GFN1-xTB (tight binding) gives SnSi5C6 (P3m1) (-1.5% biaxial strain in the (10-10) plane) a strain-induced change in total energy of 7.275 meV/atom and a mean in-plane normal stress in the tension-positive convention of -6.830 GPa.
DFT (PBEsol) gives SnO2 (C2/c) (remark: doubtful) a mean high-frequency relative permittivity of 4.067 and an isotropically averaged refractive index n(λ → ∞) of 2.017. Experimentally, SnO2 (rutile, P42/mnm) has an electronic permittivity of 4 (directional average) and a refractive index of 2.006.
MACE-MPA-0 (machine-learned potential) gives Ba2Si3 (Imm2) an E$_{form}$ of -0.30 eV per atom.
GFN1-xTB (tight binding) predicts that GeSi$_{5}$ (#156) (-1% isotropic strain within the (0001) plane) (remark: doubtful) has a conduction-band effective mass of 0.48 m_0.
MACE-MPA-0 (machine-learned potential) gives zinc telluride (+3% isotropic strain within the (001) plane) a mean atomic volume of 30.5 Å³ per atom. Experimentally, unstrained ZnTe (F-43m) has a volume of 28.22 Å³/atom (diffraction).
DFT-LDA predicts that lead(II) chloride (#136) (fixed PbBr$_{2}$ cell) has a computed lowest direct band-gap energy E$_{dir}$ of 3.153 eV. In experiments on PbCl2 (Pnma), the band gap is 4.86 eV (probably a direct gap, at an unstated temperature, from optical spectra, on microcrystals embedded in NaCl).
TPSS predicts that O$_{4}$TaTi (#115) (external pressure of 4.5 GPa) has a net magnetization of 0.15 μB per atom.
DFT (PBE) gives Ba$_{2}$GaO$_{6}$Ta (#123) an E$_{form}$ of -2.78 eV per atom.
DFT (PBE) predicts that Al$_{3}$GaIn$_{2}$N$_{6}$ (#156) has a density of 5.120 g/cm3, an average nearest-neighbour interatomic distance of 1.949 Å, a cell parameter a of 3.281 Å, a cell length c of 16.15 Å and a ⟨d⟩ from the N site to its 4 NNs of 2.016 Å.
PET-OMAD-S (machine-learned potential) gives AgAlCu (#12) (-1.5% isotropic strain within the (001) plane) a strain-induced change in total energy of 2.741 meV/atom and a mean in-plane normal stress in the tension-positive convention of -1.779 GPa.
DFT (PBE) predicts that YScTa2O8 (I-4) (on the lattice of LaScTa2O8) has an average nearest-neighbour interatomic distance of 1.978 Å and a ⟨d⟩ from the Y site to its 8 NNs of 2.404 Å.
DFT (PBE) predicts that ordered Hg$_{0.5}$Mg$_{0.5}$Te (#186) has a bulk modulus B$_{0}$ of 34 GPa.
DFT (PBE) gives ordered Sn$_{0.5}$Ge$_{0.5}$O$_{2}$ (#65) (uniaxial strain ε = -1.5% along [010]) (remark: doubtful) a mean high-frequency relative permittivity of 4.811.
PBE+U gives AgCo$_{2}$LiO$_{4}$ (#194) a cell parameter a of 2.895 Å and a cell length c of 23.31 Å.
PBEsol+U gives O$_{5}$TiW (#38) (+1.2% isotropic strain within the (010) plane) an average DOS within approximately ±0.2 eV of the Fermi level of 0.088 states/eV per atom, a strain-induced change in total energy of 5.393 meV/atom and a mean in-plane normal stress in the tension-positive convention of 5.399 GPa.
PBE+D3(BJ) predicts that Bi$_{2}$SeTe$_{2}$ (#166) has a mean atomic volume of 31.7 Å³ per atom.